Simulation summary

Formula, Symmetry, System, Functional, Result, experimental value
W2ReS3Se3, -, 2D form, PBEsol, density of electronic states g(E) within roughly 0.2 eV on either side of the Fermi level 0.705 states/eV per atom, -
Zn2MgCd3O6, No. 157, +1% [11-20] uniaxial strain, r2SCAN+D3(BJ)-ATM, "calculated direct gap Eg,dir 0.763 eV", -
hcp Mg, No. 194, -, PET-OMat-S (machine-learned potential), cell volume per atom 23 Å³/atom, volume 23.24 Å³/atom (diffraction)
CdBa2B6O12, No. 148, sheared by +1.5% between the [1-100] and [0001] axes, HSE06@PBE, calculated band gap Eg 6.0 eV, "unstrained CdBa2B6O12 (R-3): band gap 4.59 eV (powder, UV-vis-NIR diffuse reflectance)"
Al2IrLi, No. 225, -, PBE, density of electronic states g(E) within roughly 0.2 eV on either side of the Fermi level 0.395 states/eV per atom; mean Fermi speed 7.729 10⁵ m/s, -
ZnHgCdS3, No. 156, -, PBE+D3(BJ), bulk modulus K 62 GPa, -
SnAu4Sb, No. 146, external pressure of 4 GPa, r2SCAN, density of electronic states g(E) within roughly 0.2 eV on either side of the Fermi level 0.351 states/eV per atom, -
Fe5Pt, No. 164, lattice parameters set to PtCu5 values, PBEsol, density of electronic states g(E) within roughly 0.2 eV on either side of the Fermi level 1.184 states/eV per atom; spin polarization around the Fermi energy -50.90 %; maximum local spin moment 2.710 μB, -